Calculated properties

| compound | symmetry | system | observed | method | result |
|---|---|---|---|---|---|
| silver fluoride | No. 221 | (001) in-plane biaxial strain of +2% | - | GGA-PBEsol | lowest optical phonon at the zone centre (negative if imaginary) 130.1 cm⁻¹ |
| sinoite (disilicon dinitride oxide) | - | (010) in-plane biaxial strain of +3% | unstrained Si2N2O (Cmc21): volume = 11.70 Å³/atom (diffraction) | PBE+D3(BJ) | volume 12.4 Å³ per atom |
| Pd₂Co₃ | No. 166 | (001) in-plane biaxial strain of +1.6% | - | GGA-PBEsol | volume 12.6 Å³ per atom |
| rock-salt AgBr | Fm-3m | +0.5% biaxial strain in the (111) plane | unstrained AgBr (Fm-3m): volume = 24.07 Å³/atom (diffraction) | AM05 | volume 23.5 Å³ per atom |